DFT results

Task: estimate the DFT-r2SCAN result for Ba₂SbNbO₆ (No. 12).
Answer: mean distance between the antimony site and the 6 closest atoms 2.284 angstrom

Q: What does DFT-r2SCAN give for rock-salt TiC (Fm-3m) (-1.5% uniaxial strain along [001])?
A: The lowest optical phonon frequency at Γ (imaginary shown as negative) is 502.6 cm-1, the ρ_ab (phonon-limited, 300 K) is 11.78 micro-ohm cm, the e-ph resistivity at room temperature (I ∥ c) is 10.94 micro-ohm cm, the λ_e-ph is 0.205 and the electronic mean free path at room temperature is 23.47 nm.
In the lab, unstrained TiC (cubic, Fm-3m) shows a resistivity of 52.5 μΩ cm. In the lab, unstrained TiC (face-centred cubic, Fm-3m) shows a resistivity of 68 μΩ cm (298 K).

Task: estimate the MACE-MPA-0 (machine-learned potential) result for YTiN (P4/nmm).
Answer: lowest optical phonon frequency at Γ (imaginary shown as negative) 140.1 cm-1

Task: estimate the DFT-r2SCAN result for Cs₄RbCuO₂Te (No. 123) (+1.12% [110]/[001] shear strain).
Answer: elastic strain energy 0.080 meV atom⁻¹ and shear stress 0.062 GPa

Q: What does DFT (LDA) give for AlGaSe₃ (No. 9)?
A: The computed bandgap energy is 1.86 eV.

Q: What does DFT-PBEsol give for BaLuO6I (P312) (+2% biaxial strain in the (0001) plane) (remark: without LO-TO splitting)?
A: The maximum zone-center phonon frequency (no LO-TO splitting) is 656 cm-1.

Q: What does DFT-r2SCAN give for FeNiP (P-62m) (+3.6% shear strain between [11-20] and [0001]) (remark: without LO-TO splitting)?
A: The maximum zone-center phonon frequency (no LO-TO splitting) is 416 cm-1.

Q: What does DFT-HSE06 give for BiAlF₆ (No. 148) (pressure: 8 GPa) (remark: without LO-TO splitting)?
A: The maximum zone-center phonon frequency (no LO-TO splitting) is 614 cm-1.

Task: estimate the PET-MAD-S 1.6 (machine-learned potential) result for Y₃Sc₃PtSi₂ (No. 189).
Answer: lowest optical phonon frequency at Γ (imaginary shown as negative) 70.45 cm-1

Task: estimate the DFT-r2SCAN result for zinc-blende SrO (remark: without LO-TO splitting).
Answer: maximum zone-center phonon frequency (no LO-TO splitting) 325 cm-1
In experiments on SrO (Fm-3m), the highest zone-centre phonon is 227 cm⁻¹ (infrared dielectric response).

Task: estimate the PET-MAD-S 1.6 (machine-learned potential) result for ScGa3Al4N8 (P3m1).
Answer: formation energy from the elements -1.28 eV per atom

Q: What does MACE-MPA-0 (machine-learned potential) give for PbLaAuSeTe₂ (No. 63)?
A: The V/N is 30.3 Å3/atom.

Task: estimate the GW (G₀W₀@PBEsol) result for gamma-KNO₃ (under biaxial strain of +1% in the (10-10) plane).
Answer: computed bandgap energy 7.07 eV

Task: estimate the PET-OMat-S (machine-learned potential) result for BaCa₃Al₈ (No. 156).
Answer: lowest optical phonon frequency at Γ (imaginary shown as negative) 95.77 cm-1

Q: What does BEEF-vdW give for LiZrRhSi (No. 216) (remark: doubtful)?
A: The CBM effective mass is 4.69 m0.

Q: What does BEEF-vdW give for CsK₂P (No. 225)?
A: The lowest optical phonon frequency at Γ (imaginary shown as negative) is 61.74 cm-1.

Task: estimate the TM result for Mo₃P (No. 223).
Answer: V/N 14.2 Å3/atom
In experiments on Mo3P (I-42m), the volume is 14.46 Å³/atom (173 K, diffraction).

Task: estimate the mBEEF result for ZrTiSi (No. 139).
Answer: density of electronic states g(E) within roughly 0.2 eV on either side of the Fermi level 0.929 states/eV per atom

Task: estimate the HSE12s result for Nb₃Ir₂NiZnAl₂ (No. 38).
Answer: computed bandgap energy 0.00 eV

Task: estimate the SCAN result for Sr₃CaMg₆Ga₂ (No. 160) (remark: doubtful: it includes the strain energy of another functional's geometry).
Answer: formation energy from the elements -0.20 eV per atom

Q: What does mBEEF give for PdAl2Se4 (P-42m)?
A: The computed bandgap energy is 0.00 eV.

Task: estimate the DFT-PBEsol result for BiGaO₃ (No. 8) (pressure: 9 GPa).
Answer: V/N 11.9 Å3/atom

Q: What does DFT-HSE06 give for BaCuSeF (No. 129)?
A: The V/N is 20.7 Å3/atom.

Task: estimate the WC result for TiGa2Al (I-4m2) (on the lattice of ZrGa2Al).
Answer: computed bandgap energy 0.00 eV

Q: What does r2SCAN+D3(BJ) give for Zr₄P₂Se₃S (No. 6) (-2.25% strain along [100], no Poisson relaxation)?
A: The mean nearest-neighbor separation is 2.609 angstrom, the minimum first-shell distance around P is 2.603 angstrom and the distance from P to its farthest first-shell neighbor is 2.639 angstrom.

Task: estimate the HISS+SOC result for GeClBr (Pmn21).
Answer: computed E_g^dir 3.200 eV

Task: estimate the r2SCANh+SOC result for Cd5S3SeTe (R3m).
Answer: computed bandgap energy 0.46 eV

Task: estimate the SOGGA result for GeSn₂Si (No. 8).
Answer: formation energy from the elements 0.18 eV per atom

Task: estimate the DFT (LDA) result for KSrBi (No. 216).
Answer: formation energy from the elements -0.70 eV per atom

Task: estimate the DFT-PBEsol result for Cs₃LaIn₂S₆ (No. 8).
Answer: lowest optical phonon frequency at Γ (imaginary shown as negative) 52.12 cm-1, ε_∞ (isotropic average) 5.805 and zero-frequency electronic refractive index (directional average) 2.409

Q: What does OFR2 give for BaSrBi₂O₂Te₃ (No. 8) (lattice fixed to that of BaSrBi₂O₂Se₃)?
A: The computed bandgap energy is 0.99 eV.

Q: What does DFT-PBEsol give for Lu₂AgSn (No. 225)?
A: The density of electronic states g(E) within roughly 0.2 eV on either side of the Fermi level is 0.968 states/eV per atom, the average electron speed at the Fermi level is 3.061 10⁵ m/s, the shear modulus (VRH average) is 21.04 GPa, the VRH-averaged elastic modulus E is 57.88 GPa, the second-order elastic constant C11 is 86.13 GPa and the second-order elastic constant C12 is 73.34 GPa.